Within DFT-HSE06, Sc2GeSe4 (space group R3m) is found to have a calculated widest DOS gap near the Fermi level E<sub>F</sub> of 0.393 eV and a calculated electronic gap between occupied and empty levels of 0.393 eV.
Within DFT-HSE06, Cs2PuO2Cl4 (space group C2/m) is found to have a max. atomic spin moment m<sub>s</sub> of 1.667 μB.
tetragonal MoIr<sub>2</sub>Co(100) surface (space group I4/mmm) (7.6 Å thick film) was studied in mBEEF, where its N(E) within ~0.2 eV of E<sub>F</sub> equals 0.977 states/eV per atom, its spin polarization ratio near the Fermi energy equals -0.63 % and its max. atomic spin moment m<sub>s</sub> equals 2.012 μB.
Within DFT-r2SCAN, a neutral O interstitial in Hf5Ti5Ge6 (space group Amm2) (32-atom cell) is found to have a maximum host-atom displacement of 0.079 Å.
Within DFT-HSE06, NaCdP (space group F-43m) is found to have a calculated bandgap energy of 0.84 eV.
Within DFT-HSE06, a Lu atom occupying a Sr lattice site in tetragonal Sr<sub>2</sub>SnO<sub>4</sub> (space group P4<sub>2</sub>/ncm) (substitution level 1/8) is found to have a calculated widest DOS gap near the Fermi level E<sub>F</sub> of 3.680 eV and a calculated electronic gap between occupied and empty levels of 0.000 eV. Experimentally, undoped Sr2SnO4 (Cmce) has an optical gap of 4.6 eV (roughly, at an unstated temperature, by optical absorption).
Within DFT-PBEsol, a neutral Se monovacancy (site 1 of 3) in orthorhombic Cd<sub>2</sub>SSe (space group Pmm2) (pure-element reservoirs, 32-atom supercell) is found to have a defect formation energy of 2.57 eV.
Within HSEsol, tetragonal BaIr<sub>8</sub>P<sub>4</sub>(110) surface (space group I4/m) (22.0 Å thick film) is found to have a calculated bandgap energy of 0.00 eV.
Within DFT-r2SCAN, orthorhombic Pd<sub>6</sub>CuAl<sub>2</sub>(001) surface (space group Fmmm) (12.1 Å thick film) is found to have a surface energy of 1.64 J m-2.
orthorhombic YbBr<sub>2</sub>(010) surface (space group Pbcn) (8.1 Å thick film) was studied in HSE12s (remark: doubtful: it includes the strain energy of another functional's geometry), where its surface energy equals 0.27 J m-2.
orthorhombic Ag<sub>3</sub>Cu<sub>3</sub>Pt (space group Cmcm) was studied in MACE-MPA-0 (machine-learned potential), where its Hill shear modulus equals 34.42 GPa, its Young's modulus (Voigt–Reuss–Hill average) equals 93.53 GPa, its highest Γ-point phonon frequency of the simulation cell equals 216.2 cm^-1, its ΔH<sub>mix</sub> relative to Ag<sub>3</sub>Cu<sub>4</sub> (I4/mmm) and Ag<sub>3</sub>Pt<sub>4</sub> (I4/mmm) equals -58.57 meV atom⁻¹, its Poisson's ratio (Hill) equals 0.359 and its aggregate compressional wave velocity V<sub>P</sub> equals 3.752 km/s.
Within DFT-r2SCAN, WP2 (space group C2/m) is found to have an a of 8.483 Å, a b lattice parameter of 3.190 Å, a lattice parameter c of 7.474 Å, a ρ of 9.252 g/cm³, an average nearest-neighbour interatomic distance of 2.386 Å and a cell angle beta (conventional cell) of 119.3 degrees. In experiments on it, a = 8.49, b = 3.162, c = 7.456 Å (alpha, monoclinic OsGe2-type, single crystal, single-crystal X-ray diffraction, on the paper's own axes) and the density is 9.3 g/cm³ (α).
tetragonal HfSb<sub>2</sub>(101) surface (space group I4/mcm) (4.5 Å thick film) was studied in optB88-vdW, where its N(E) within ~0.2 eV of E<sub>F</sub> equals 0.747 states/eV per atom.
tetragonal Sr<sub>5</sub>MgIn<sub>4</sub> (space group P4/mmm) was studied in DFT-HSE06, where its N(E) within ~0.2 eV of E<sub>F</sub> equals 0.463 states/eV per atom.
AgGaS2 (space group P3m1) was studied in DFT-PBEsol, where its compression modulus equals 88 GPa. Measurements on AgGaS2 (I-42d) find a bulk modulus of 66.8 GPa.
A Zr atom occupying an Y lattice site (6-fold site) in rhombohedral Y<sub>8</sub>CP<sub>3</sub>Se<sub>3</sub> (space group R-3m) (substitution level 1/16) was studied in OFR2, where its N(E) within ~0.4 eV of E<sub>F</sub> equals 0.485 states/eV per atom.
monoclinic InGa<sub>2</sub>AlS<sub>6</sub>(001) surface (space group C2/c) (6.2 Å thick film) was studied in DFT (LDA), where its ionization potential equals 6.38 eV.
A Ta atom occupying a Nb lattice site in tetragonal NbIr<sub>2</sub>Rh (space group P4/mmm) (25% Ta doping) was studied in DFT-r2SCAN (remark: doubtful: the k-mesh, or the interpolation on it, may be too coarse), where its N(E) within ~0.4 eV of E<sub>F</sub> equals 0.408 states/eV per atom.
A neutral Pd monovacancy in tetragonal Y<sub>2</sub>Pd<sub>2</sub>Ga (space group P4/mbm) (pure-element reservoirs, 30-atom supercell) was studied in DFT-HSE06 (remark: doubtful: it includes the strain energy of another functional's geometry), where its defect formation energy equals 1.63 eV.
Within DFT-r2SCAN, tetragonal MoWPt<sub>6</sub>Cu<sub>4</sub> (space group I4/mmm) is found to have a ρ of 16.75 g/cm³, an average nearest-neighbour interatomic distance of 2.660 Å, an a of 3.930 Å, a lattice parameter c of 21.88 Å, a mean separation ⟨d⟩ between molybdenum and its 12 closest neighbors of 2.752 Å and a mean separation ⟨d⟩ between tungsten and its 12 closest neighbors of 2.752 Å.
tetragonal ZrTiO<sub>4</sub>(110) surface (space group I4<sub>1</sub>md) (9.4 Å thick film) was studied in DFT-r2SCAN, where its surface energy equals 1.02 J m-2.
Within PET-MAD-S 1.6 (machine-learned potential), tetragonal Ti<sub>5</sub>Ru<sub>4</sub>Cu (space group P4/m) is found to have a lowest optical-branch frequency at the BZ center (negative for an imaginary mode) of 98.67 cm^-1.
Within optPBE-vdW, a neutral S monovacancy (next to 6 Sr) in tetragonal BaSr<sub>3</sub>S<sub>4</sub> (space group P4/mmm) (calculated in a cell of 32 atoms) is found to have a net spin magnetisation per cell of 0.003 μB and a max. atomic spin moment m<sub>s</sub> of 0.000 μB.
Within DFT-r2SCAN, the neutral H interstitial in monoclinic ScGa<sub>3</sub>Al<sub>3</sub>N<sub>7</sub> (space group Cm) (calculated in a cell of 42 atoms) is found to have a maximum host-atom displacement of 0.171 Å.